Calculated properties

Calculations on AlClI2 in P1, triclinic with HSE06+D3(BJ) yield a theoretical band gap of 3.24 eV.
With DFT (PBEsol), we obtain for D022 VAl3 (remark: without LO-TO splitting) a top optical phonon of 392 cm-1.
With optB88-vdW, we obtain for PoAlGaS4 in I-4, tetragonal a volume of 23.9 Å³/atom.
With DD-RSH-CAM, we obtain for Sr2SiO4 in I4/mmm, tetragonal a theoretical band gap of 7.56 eV.
With DFT (PBEsol), we obtain for ZnWO4 in P2/c (+1.2% uniaxial strain along [001]) a volume of 10.9 Å³/atom. When unstrained ZnWO4 (P2/c) is measured, the volume is 11.07 Å³/atom (293 K, diffraction).
Calculations on RuCuZn2 in Fm-3m, cubic with PBEsol+DMFT yield a largest lasting moment of a d shell in the paramagnet of 0.079 μB, a largest instantaneous moment of a d shell of 1.309 μB and a mass enhancement of the quasiparticles of 1.151.
Calculations on YAg2In in I4/mmm, tetragonal with hybrid DFT (HSE06) yield a theoretical band gap of 0.00 eV.
Calculations on LuAlCO in P63mc, hexagonal with DFT-LDA (remark: doubtful: it includes the strain energy of another functional's geometry) yield an energy of formation of -1.84 eV/atom.
Calculations on TiSnPt2Se8 in P2/m with HISS yield a theoretical smallest direct gap of 1.067 eV.
With hybrid DFT (HSE06), we obtain for LiAuH2 in R-3m a lattice constant a of 3.235 Å, a lattice constant c of 14.34 Å, a density of 7.891 g/cm³, a mean distance to the nearest neighbour of 1.738 Å and a mean distance from H to its nearest neighbour of 1.647 Å.
Calculations on CsPdI3 in C2/m, monoclinic with DD-r²SCANH yield a theoretical smallest direct gap of 3.073 eV.
Calculations on CoIrPt4 in C2/m, monoclinic with SOGGA11 yield a volume of 14.5 Å³/atom.
With DFT (r2SCAN), we obtain for In2Si2S3O3 in P1 (-2% uniaxial strain along [001]) an energy relative to the unstrained cell of 2.086 meV/atom and a uniaxial stress, positive in tension of -1.947 GPa.
Calculations on CoMn7 in Fm-3m, cubic with TM (remark: doubtful) yield an energy of formation of 0.08 eV/atom.
Calculations on ScInN2 in R-3m (-1.5% biaxial strain in the (0001) plane) with PET-OMAD-S (machine-learned potential) yield a volume of 11.6 Å³/atom.
Calculations on Mg3SnO in Pm-3m, cubic with DFT-LDA yield an energy of formation of -1.21 eV/atom.